1. AgHS (Pmc2_1): DD-r2SCANH calculated energy gap 2.44 eV
2. ZnCa3O (Pm-3m): DFT (r2SCAN) electronic density of states near the Fermi level (within about 0.2 eV) 0.555 states/eV per atom
3. Ba3Sc2HfO9 (P-3m1), -0.5% biaxial strain in the (0001) plane: vdW-DF-cx electronic density of states near the Fermi level (within about 0.4 eV) 0.790 states/eV per atom, strain energy E_s 0.515 meV per atom, mean in-plane stress (negative in compression) -1.186 GPa
4. C5H5FIN (P2_1/m), at 3 gigapascals: rVV10 CBM effective mass 1.20 m_e
5. SnNbMo2S8 (Amm2), uniaxial [001] strain of -2.4%: rVV10 electronic density of states near the Fermi level (within about 0.4 eV) 0.448 states/eV per atom, strain energy E_s 3.285 meV per atom, σ_uniaxial (tensile > 0) -2.122 GPa
6. CoRu3WTi3 (P4mm): MACE-MPA-0 (machine-learned potential) bulk modulus B 237 GPa
7. Pd5Ni5Nb2 (Pmmm): DFT (r2SCAN) E_f -0.20 eV atom⁻¹
8. RhCo4 (I4/m): SevenNet-l3i5 (machine-learned potential) volume per atom 11.5 Å3/atom
9. Li2GeI4 (I4/mmm): r2SCAN+rVV10 crystal density 3.990 g/cm3, average nearest-neighbour interatomic distance 2.742 Å, lattice parameter a 5.815 Å, lattice constant c 14.63 Å, average distance from the I site to its 2 nearest neighbors 2.835 Å
10. CsICl6 (R-3): rSCAN E_f -0.79 eV atom⁻¹
11. ordered Hf0.25Ti0.75O2 (Immm): BLYP directionally averaged hole effective mass (harmonic mean) 2.572 m_e
12. Ni3CoTaZr (Cm), ordered Cm structure with 42% unlike-atom pairs: EAM (force field) volume per atom 13.1 Å3/atom
13. ZnAuAgSiS4 (I-4): HLE16 CBM effective mass 0.30 m_e
14. In4CuY5 (P4/mmm): PET-OMat-S (machine-learned potential) min. optical phonon freq. at Γ (imag. as negative) 39.32 1/cm
15. ordered GaP0.75As0.25 (R3m): DFT (r2SCAN) directionally averaged hole effective mass (harmonic mean) 0.211 m_e
16. MnPt9Au2 (P4/mmm), +1.5% biaxial strain in the (100) plane: MACE-MPA-0 (machine-learned potential) strain energy E_s 3.625 meV per atom, mean in-plane stress (negative in compression) 2.333 GPa
17. MnCo2Al3 (P4/mmm): MACE-MPA-0 (machine-learned potential) E_f -0.50 eV atom⁻¹
18. SnBiS (C2/m): r2SCAN+rVV10 electronic density of states near the Fermi level (within about 0.2 eV) 0.215 states/eV per atom
19. Hg5MgSeTe5 (P3m1): PET-OMat-S (machine-learned potential) min. optical phonon freq. at Γ (imag. as negative) 15.73 1/cm
20. Pd (Fm-3m): DFT (r2SCAN) volume per atom 15.0 Å3/atom; vs measured: volume 14.75 Å³/atom (diffraction)
21. LaZnNb2O7Cl (P4/mmm): DFT (r2SCAN) (remark: doubtful) directionally averaged hole effective mass (harmonic mean) 1.530 m_e
22. germanium disulphide (GeS2) (P6_3/mmc): HSE06+D3(BJ) electronic density of states near the Fermi level (within about 0.2 eV) 0.234 states/eV per atom
23. CaGeTe2 (P4/mmm): RPA@r2SCAN E_f -0.86 eV atom⁻¹
24. CdCs2GeTe4 (I-42m): hybrid DFT (HSE06) volume per atom 40.0 Å3/atom